{"formula": "GeSi₂N₄", "sg": "No. 160", "case": "neutral nitrogen monovacancy (V_N) (site 1 of 4), 28-atom supercell, referenced to the pure elements", "xc": "PBE", "defect formation energy [eV]": 2.71}
{"formula": "(010)-oriented α-LiBO₂ surface", "case": "10.9 Å thick film", "xc": "HSE06@PBE", "IP [eV]": 7.80}
{"formula": "Zn₂Hg₂CdTe₅", "sg": "No. 8", "xc": "Stillinger-Weber (force field)", "bulk modulus B [GPa]": 47}
{"formula": "WHfO₄", "sg": "No. 123", "case": "neutral hafnium antisite on the tungsten site (Hf_W), 24-atom supercell, referenced to the pure elements", "xc": "PBE", "remark": "doubtful: it includes the strain energy of another functional's geometry", "defect formation energy [eV]": -6.06}
{"formula": "antiperovskite PbCa₃O", "case": "cadmium-for-lead substitution (Cd_Pb), substituted fraction x = 1/8", "xc": "PBEsol", "maximum local spin moment [μ_B]": 0.005}
{"formula": "Sn₂BrI₃", "sg": "No. 156", "case": "neutral iodine antisite on the bromine site (I_Br), 24-atom supercell, referenced to the pure elements", "xc": "MACE-MPA-0+D3(BJ) (machine-learned potential)", "defect formation energy [eV]": 0.28}
{"formula": "(101)-oriented InTe surface", "sg": "No. 140", "case": "5.4 Å thick film", "xc": "HSEsol", "conduction band minimum below the vacuum level [eV]": 4.02}
{"formula": "w-InN", "case": "neutral nitrogen monovacancy (V_N), 36 atoms per supercell", "xc": "WC", "calculated widest gap in the density of states around E_F [eV]": 0.957, "calculated HOMO-LUMO energy gap ΔE_HL [eV]": 0.000, "measured": "undoped InN (P63mc): band gap 0.7 eV (photoluminescence)"}
{"formula": "alpha-Ti", "sg": "No. 194", "xc": "r²SCAN", "DOS within ~0.2 eV of E_F [states/eV per atom]": 0.899, "Fermi-surface average of v_F [10⁵ m/s]": 3.160}
{"formula": "(11-20)-oriented MoWN₂ surface", "sg": "No. 156", "case": "5.9 Å thick film", "xc": "PBE", "avg. NN distance r_NN [Å]": 1.968, "geometric slab thickness excluding atomic radii [Å]": 4.697, "shortest interatomic distance [Å]": 1.928}
{"formula": "SnO", "sg": "No. 31", "case": "isolated sheet, 4-layer slab", "xc": "PBEsol+D3(BJ)", "IP [eV]": 4.85, "measured": "SnO (P4/nmm): ionisation energy 4.65 eV (film, p-type, measured in air, photoelectron spectroscopy in air)"}
{"formula": "Ge₂Bi₂SeTe₄", "sg": "No. 8", "xc": "PBEsol", "V/N [Å³ per atom]": 30.5}
{"formula": "PbI2", "case": "Bi substituting for Pb in a sheet, 1 in 12", "xc": "HSE06", "calculated widest gap in the density of states around E_F [eV]": 2.582, "total magnetization of the cell [μ_B]": 1, "maximum local spin moment [μ_B]": 0.345}
{"formula": "PdNi", "sg": "C2/m", "xc": "MACE-MPA-0 (machine-learned potential)", "remark": "without LO-TO splitting", "highest phonon wavenumber at q = 0 (without LO–TO splitting) [cm^-1]": 241}
{"formula": "thortveitite-type V₂Cd₂O₇", "xc": "LDA", "mean separation ⟨d⟩ between cadmium and its 6 closest neighbors [Å]": 2.252}
{"formula": "SnGeSe₂", "sg": "No. 11", "case": "isolated sheet, 1-layer", "xc": "rev-vdW-DF2", "hole effective mass (harmonic mean over directions) [m_0]": 0.200}
{"formula": "(101)-oriented Co₂B surface", "sg": "No. 140", "case": "6.4 Å thick film", "xc": "PBEsol", "vacuum work function [eV]": 4.82}
{"formula": "(100)-oriented MoAs₂ surface", "sg": "No. 12", "case": "11.9 Å thick film", "xc": "PBEsol", "DOS within ~0.2 eV of E_F [states/eV per atom]": 0.588}
{"formula": "rock-salt PbSe", "sg": "Fm-3m", "case": "(110) surface, 8.8 Å film", "xc": "HSE06", "calculated smallest valence-to-conduction band gap at the same k-point [eV]": 1.802, "measured": "bulk PbSe (rocksalt, Fm-3m): smallest direct gap 0.29 eV (300 K, direct)"}
{"formula": "NbTaVC₃", "sg": "No. 156", "case": "neutral native carbon interstitial (Cᵢ), 24 atoms per supercell", "xc": "LDA", "displacement d_max of the most displaced host atom [Å]": 0.554}
{"formula": "VCr₂As₂I₂", "sg": "No. 12", "xc": "PBEsol", "unit-cell parameter a [Å]": 13.46, "cell parameter along the b axis [Å]": 3.801, "lattice parameter c [Å]": 6.778, "D_calc [g/cm^3]": 5.919, "avg. NN distance r_NN [Å]": 2.546, "lattice parameter β (conventional cell) [°]": 115.4}
{"formula": "Zn₂MgBa₃B₃O₉F₃", "sg": "No. 146", "xc": "rSCAN", "calculated VBM–CBM gap [eV]": 4.20}
{"formula": "ZrHfBr₄Cl₄", "sg": "No. 3", "xc": "PBE+D3(BJ)", "excess enthalpy over a mechanical mixture of P2 HfZrCl₈ and P2 HfZrBr₈ [meV/atom]": 0.305}
{"formula": "Ga₂FeSe₄", "sg": "No. 111", "case": "neutral gallium monovacancy (V_Ga), 28-atom supercell, referenced to the pure elements", "xc": "PBE", "defect formation energy [eV]": 2.40}
{"formula": "La₂Si₃O₉", "sg": "No. 176", "xc": "LDA", "unit-cell parameter a [Å]": 6.662, "lattice parameter c [Å]": 10.03}
{"formula": "(0001)-oriented ilmenite-type NbLiO₃ surface", "case": "4.7 Å thick film", "xc": "HSE06@PBE", "calculated VBM–CBM gap [eV]": 6.05, "measured": "bulk NbLiO3 (trigonal, R3c): band gap 4.2 eV (single crystal)"}
{"formula": "(100)-oriented TiHfO₄ surface", "sg": "No. 51", "case": "5.9 Å thick film", "xc": "PBE", "conduction band minimum below the vacuum level [eV]": 4.23}
{"formula": "ZrMo2O8", "sg": "P-3m1", "case": "sheet, 2 layers", "xc": "LDA", "conduction band minimum below the vacuum level [eV]": 5.94}
{"formula": "Sc2Al", "sg": "P63/mmc", "case": "Ga substituting for Al, 1 in 12", "xc": "PBE", "substitutional energy [eV]": -0.41}
{"formula": "Ti₂SrBaO₆", "sg": "No. 123", "xc": "rigid-ion Morse (force field)", "V/N [Å³ per atom]": 12.4}
{"formula": "(11-20)-oriented TlScS₂ surface", "sg": "No. 194", "case": "5.7 Å thick film", "xc": "r²SCAN", "remark": "doubtful: it includes the strain energy of another functional's geometry", "E_surf [J/m2]": 0.69}
{"formula": "Al₁₂NbTaTi₂", "sg": "No. 47", "case": "neutral tantalum antisite on the aluminum site (Ta_Al) (site 1 of 6), 32-atom supercell, referenced to the pure elements", "xc": "PET-OMat-S (machine-learned potential)", "defect formation energy [eV]": 0.90}